Calculated properties

We ran HSE12s on a Sn_{Zn}^0 center in BaCaZn2Sn2 (P-3m1, no. 164) (supercell size: 24 atoms) and found that its density of states within about 0.4 eV of the Fermi energy is 0.179 states/eV per atom.

We ran r2SCAN+SOC on a neutral Ti-on-Pd antisite in Ti6PdIn (Pm-3) (32-atom cell, from the pure elements) and found that its ΔE_f is 2.3 eV.

We ran B1WC on Cd2HgC3N6 (C2/m, no. 12) (remark: doubtful: it includes the strain energy of another functional's geometry) and found that its mixing energy relative to CdCN2 and HgCN2 in the R-3m structure is -0.185 meV per atom.

We ran r2SCAN on ScCu2O4 (I41/a, no. 88) and found that its cell parameter a is 5.430 Å and its cell length c is 9.353 Å.

When a 2D sheet of TaMn2S6 (C2/m, no. 12) (2 ML) is calculated with HSE06, the density of states within about 0.2 eV of the Fermi energy is 0.201 states/eV per atom, the spin polarization near the Fermi level is 66.60 % and the maximum local spin moment is 3.531 μ_B.

When VCr5 (100) (Cmmm, no. 65) (slab thickness = 12.0 Å) is calculated with PBEsol, the calculated bandgap is 0.0 eV.

When WPt2 (Cmcm) is calculated with r2SCAN+SOC, the formation energy per atom is -0.3 eV per atom.

When Mg3Pb4S3Se4 (R3m, no. 160) is calculated with OFR2, the calculated largest gap near E_F is 0.529 eV and the calculated occupied-unoccupied gap is 0.529 eV.

As measured, CsBr (Pm-3m) has an ionisation energy of 7.29 eV (photoelectric threshold). We ran WC on CsBr (11-20) (P63/mmc, no. 194) (slab thickness = 12.4 Å) and found that its valence band maximum below the vacuum level is 5.0 eV.

We ran vdW-DF2 on a (010) slab of Mg2NiGa3 (film thickness ~8 Å, plane indexed on the ordered lattice, Cd replacing the outermost Mg atoms) and found that its WF is 4.5 eV.

We ran MACE-MPA-0 (machine-learned potential) on an O_{i}^0 center in Ta8Nb (I4/mmm, no. 139) (supercell size: 27 atoms, chemical potential limit: Nb-rich) and found that its ΔE_f is -2.8 eV.

When a V_{Al}^0 center (next to 4 P) in InAl3P2As2 (P-4m2, no. 115) (32-atom cell, chemical potentials of the pure elements) is calculated with r2SCAN, the ΔE_f is 5.2 eV.

We ran rVV10 on an Ar_{i}^0 center in CaGe2P2 (R-3m, no. 166) (supercell size: 35 atoms) and found that its density of states within about 0.4 eV of the Fermi energy is 0.117 states/eV per atom.

When the (110) surface of Ta2CN (Cmc21) (4.1 Å film) is calculated with HISS, the calculated bandgap is 0.0 eV.

We ran LDA on scheelite-type KTcO4 (001) (I41/a, no. 88) (slab thickness = 9.4 Å) (remark: doubtful: it includes the strain energy of another functional's geometry) and found that its surface energy γ is 0.3 J m⁻².

When ScGe2 (001) (Cmcm, no. 63) (slab thickness = 7.6 Å) is calculated with HSE06, the WF is 4.2 eV.

When Tl substituting for Al in Fe2Al3Si (Fd-3m) (1 in 12) is calculated with HSE06, the density of states within about 0.4 eV of the Fermi energy is 0.299 states/eV per atom.

When a Bi_{Se} center (next to 2 Pb and 4 Sn) in PbSnSe2 (P-1, no. 2) (1/12 substitution) is calculated with LDA (remark: doubtful: it includes the strain energy of another functional's geometry), the ΔE_sub is 1.6 eV.

As measured, ZnSe (F-43m) has a volume of 22.55 Å³/atom (diffraction). When ZnSe (R-3m, no. 166) is calculated with PET-MAD-S 1.6+D3(BJ) (machine-learned potential), the atomic volume is 22 Å3/atom.

We ran BEEF-vdW on a neutral Ag-on-Ge antisite in Ag2SnGeTe4 (Fmm2) (32-atom cell, from the pure elements) (remark: doubtful: it includes the strain energy of another functional's geometry) and found that its ΔE_f is 0.3 eV.

We ran PBEsol on a C_{i}^0 center in epsilon carbide (Fe3C) (supercell size: 24 atoms) and found that its density of states within about 0.4 eV of the Fermi energy is 0.834 states/eV per atom, its spin polarization near the Fermi level is -32.19 %, its net spin magnetisation per cell is 30.72 μ_B and its maximum local spin moment is 1.792 μ_B.

When LaAuS2 (010) (C2/m, no. 12) (slab thickness = 4.6 Å) is calculated with HSE06, the calculated direct gap E_g,dir is 3.318 eV.

When Be2ZnHgS4 (Pm, no. 6) is calculated with sX-LDA, the calculated bandgap is 2.3 eV.

We ran SevenNet-0 (machine-learned potential) on HfZrS2Te2 (C2/m, no. 12) (remark: doubtful: it includes the strain energy of another functional's geometry) and found that its formation energy per atom is -1.2 eV per atom.